Simulation summary

Calculations on KNaPuCl6 [#8] with r²SCAN yield a net magnetization of 0.44 μ_B/atom. With LDA, we obtain for Mg2Sn5S5Se2 [#160] a D(E) averaged from about 0.4 eV below to about 0.4 eV above E_F of 0.073 states/eV per atom. Calculations on Pb4SO3 [#215] with r²SCAN yield a formation energy per atom of -0.83 eV/atom. Calculations on NaLiRaSnS4 [I-4] with GGA-PBEsol (remark: doubtful) yield a hole conductivity effective mass (directional harmonic mean) of 0.792 m0. With DD-RSH-CAM, we obtain for ordered Ga0.75Al0.25Se0.625S0.375 [#156] a calculated band gap E_g of 2.13 eV. Calculations on A15 Cr3Pt with r²SCAN+rVV10 yield a D(E) averaged from about 0.2 eV below to about 0.2 eV above E_F of 1.404 states/eV per atom. With GGA-PBEsol, we obtain for ordered Hf0.75Zr0.25O2 [#6] a volume of 9.7 Å³/atom. With SevenNet-l3i5 (machine-learned potential), we obtain for L11 PtCu [R-3m] a volume of 14.0 Å³/atom. Calculations on Al2Nb2C3 [C2/m] with RPA@r²SCAN yield a formation energy per atom of -0.07 eV/atom. With GGA-PBEsol, we obtain for HfMn2Ga5 [#139] (spins alternating (110) planes) a volume of 14.8 Å³/atom. With GGA-PBEsol, we obtain for Hf3AlN [#63] a formation energy per atom of -1.02 eV/atom. With r²SCAN+D3(BJ), we obtain for C10H8N2 [P21/c] a volume of 10.1 Å³/atom. As measured, it has a volume of 10.67 Å³/atom (100 K, diffraction).